| compound | space group | case | functional | remark | result | experiment |
|---|---|---|---|---|---|---|
| cubic Laves phase ScCo$_{2}$ | - | - | r2SCAN+DMFT at 600 K with a fixed double counting, paramagnetic | - | DMFT-calculated electronic gap of the paramagnet 0.0 eV | band gap = 0 eV (MgCu2 type, a metal, no gap) |
| Sb$_{16}$Te$_{3}$ | No. 166 | - | r2SCAN+rVV10 | - | magnetic moment 0.00 μB/atom | - |
| Ti2N2F | I4/mmm | - | anisotropic Eliashberg theory in r2SCAN | - | T$_{c}$ (anisotropic Eliashberg, r2SCAN) 8.4 K | - |
| CsGd$_{2}$CuTe$_{4}$ | No. 12 | - | r²SCAN | - | formation enthalpy -1.37 eV/atom | - |
| Ca$_{4}$Al$_{6}$O$_{12}$S | No. 217 | - | r²SCAN | - | density ρ 2.47 g cm⁻³; formation energy with respect to competing phases 11 meV/atom; cohesive energy E$_{c}$ 6.15 eV/atom | - |
| MgCdZn$_{2}$Se$_{4}$ | No. 82 | - | r²SCAN | - | volume 25.0 Å³/atom | - |
| Li$_{4}$SnSe$_{4}$ | No. 62 | - | r2SCAN+rVV10 | - | magnetic moment 0.00 μB/atom | - |
| Pd$_{3}$In$_{7}$ | No. 229 | - | r²SCAN | - | formation enthalpy -0.46 eV/atom | formation enthalpy = -430 kJ/mol (300 K, high-temperature direct drop calorimetry) |
| RbCu$_{4}$S$_{3}$ | No. 123 | - | r²SCAN | - | relative excess of the density of states just below the Fermi level over that just above 41.7 %; smaller of the densities of states just below and just above the Fermi level 0.32 per eV per atom | - |
| LiSm2Rh2 | Immm | - | r²SCAN | 4f moments left out | magnetic moment 0.00 μB/atom | - |
| tetragonal strontium hafnium ruthenium oxide (Sr2HfRuO6) | I4/m | - | r²SCAN | - | magnetic moment 0.20 μB/atom | - |
| Mn$_{5}$ZnGa$_{4}$ | No. 123 | - | PBEsol+DMFT at 600 K with a fixed double counting, paramagnetic | - | DMFT-calculated electronic gap of the paramagnet 0.0 eV; maximum instantaneous local moment along a single axis (DMFT) 3.29 μB; largest dynamically screened local magnetic moment along a single axis in the paramagnetic phase (DMFT) 3.03 μB | - |
| Fe$_{5}$Ni$_{4}$ | No. 139 | - | r²SCAN | - | bulk modulus 189 GPa | - |
| RbHgAs | No. 194 | - | r2SCAN+rVV10 | - | density ρ 6.37 g cm⁻³; formation energy with respect to competing phases -34 meV/atom; cohesive energy E$_{c}$ 1.99 eV/atom; DOS at E$_{F}$ 0.03 per eV per atom | - |
| Co$_{3}$Se$_{4}$ | No. 12 | - | rev-vdW-DF2 | - | volume 15.9 Å³/atom | volume = 16.29 Å³/atom (diffraction) |
| Ba$_{5}$Ru$_{2}$O$_{10}$ | No. 194 | (11-22)-oriented surface | r²SCAN | perhaps lowered by a distortion | surface energy 0.86 J m⁻² | - |
| CoNbO$_{4}$ | No. 12 | - | BEEF-vdW | - | calculated bandgap 0.49 eV | - |
| CoC$_{5}$H$_{5}$O$_{4}$NS·3H$_{2}$O | No. 4 | - | r2SCAN+rVV10 | the magnetic order is undecided | magnetic moment 0.12 μB/atom | - |
| Ni$_{5}$GeO$_{4}$(BO$_{3}$)$_{2}$ | No. 62 | - | r2SCAN+U | - | rigidity modulus 88 GPa; E-modulus 230 GPa | - |
| K$_{2}$SeBr$_{6}$ | No. 225 | - | r2SCAN+rVV10 | - | formation enthalpy -1.01 eV/atom | - |
| Zr4InC3 | P63/mmc | - | r²SCAN | - | formation enthalpy -0.94 eV/atom | - |
| MgHgCd$_{2}$S$_{4}$ | No. 121 | - | HSE06 | - | calculated direct band gap 2.21 eV; calculated energy gap including spin-orbit interaction 2.20 eV | - |
| Th6Mn23-type Hf$_{6}$Co$_{23}$ | - | - | r2SCAN+DMFT at 600 K with a fixed double counting, paramagnetic | - | DMFT-calculated electronic gap of the paramagnet 0.0 eV; maximum instantaneous local moment along a single axis (DMFT) 1.64 μB; largest dynamically screened local magnetic moment along a single axis in the paramagnetic phase (DMFT) 1.00 μB | - |
| Sr$_{2}$TiRuO$_{6}$ | No. 123 | - | r²SCAN | - | rigidity modulus 110 GPa; E-modulus 278 GPa | - |